Calculated properties

Calculations on ZnSnO3 (Ibam) with PBE yield a theoretical band gap of 1.4 eV. When ZnSnO3 (R-3) is measured, the optical gap is 3.7 eV (at an unstated temperature, by optical absorption).